First-principles data

According to r²SCAN, SnMgTe (F-43m) has a volume per atom of 32.3 Å3/atom. According to DFT-LDA, Na4ZnAs2 (R-3m) (-2.4% biaxial strain in the (0001) plane, other dimensions held) has a calculated E_g^dir of 0.593 eV. According to r2SCAN+D3(BJ), InGa7Se6S2 (P3m1) (at 0.5 GPa) has an a of 3.732 Å, a lattice parameter c of 31.74 Å, a volumetric mass density of 4.949 g cm⁻³, a nearest-neighbor distance averaged over all atoms of 2.440 Å, a minimum first-shell distance around Ga of 2.371 Å and a distance from Ga to its farthest first-shell neighbor of 2.600 Å. At the r²SCAN level, Zr3N4 (R-3m) (ε_biax = -0.8% in the (0001) plane) shows a lowest ω_opt(Γ) (< 0 if imaginary) of 84.29 cm-1, an average κ_L at 300 K of 8.791 W m-1 K-1, a κ_ph(300 K) perpendicular to the c axis of 9.765 W m-1 K-1, a c-axis component of the lattice thermal conductivity tensor at 300 K of 6.843 W m-1 K-1 and an isotropic average of the lattice thermal conductivity tensor at 300 K in the absence of isotopic disorder of 8.896 W m-1 K-1. At the mTASK level, In4Te3 (R-3m) shows an electronic density of states near the Fermi level (within about 0.2 eV) of 0.399 states/eV per atom. According to HSE06+BSE, CN (Pnnm) (ε_biax = +1.6% in the (010) plane) has an index of refraction at 589 nm (excitons included) of 2.287. Experiment gives CN (Pbca) a refractive index of 1.462 (film, at 670 nm, 100 K, two-laser interferometry). According to PET-OMAD-S (machine-learned potential), GaAlSc6Si4 (C2/m) (ε_biax = -1.6% in the (001) plane) (remark: without LO-TO splitting) has a maximum zone-center phonon frequency (no LO-TO splitting) of 404 cm-1. According to GGA-PBEsol, Ga4NAs2P (I-42m) (remark: without LO-TO splitting) has a maximum zone-center phonon frequency (no LO-TO splitting) of 515 cm-1.